First-principles data

With HSEsol, we obtain for Ba2YCu4O8 (space group Cmmm) a Cu spin magnetic moment m$_{s}$ of 0.67 μ_B.

Calculations on tolbachite (CuCl2) (space group C2/m) with PBE0 yield a Cu spin magnetic moment m$_{s}$ of 0.65 μ_B. Measurements on CuCl2 (C2/m) find an ordered moment of 0.5 μB (monoclinic layered, for Cu, 2 K, neutron powder diffraction).